First-principles data

GdScSi (No. 139), (001)-plane biaxial strain: +4.5% by MACE-MPA-0 (machine-learned potential) -> V/N 24.5 Å^3/atom
Mn9Cd3CN2 (No. 164) by r2SCAN -> V/N 13.5 Å^3/atom
LaTaO4 (No. 36), uniaxial strain ∥ [100]: -1.5% by r2SCAN -> V/N 13.6 Å^3/atom; vs lab value: unstrained LaTaO4 (Cmc21): volume 13.63 Å³/atom (diffraction)
Zr6CrAs2 (No. 189), at p = 5 GPa by r2SCAN -> V/N 18.9 Å^3/atom